DFT results

crystal	space group	system	theory	result	measured
HfSnS4 (hafnium tin sulfide)	Cmmm, no. 65	-2% biaxial strain in the (001) plane	PET-OMat-S (machine-learned potential)	strain energy 6.158 meV atom⁻¹; average in-plane stress (tensile positive) -2.145 GPa	-
wurtzite GaSb	-	+2.4% biaxial strain in the (0001) plane	DFT (PBE)	computed bandgap energy 0.0 eV	GaSb (P63mc): band gap = 0.84 eV (nanostructure, monochromated valence EELS onset)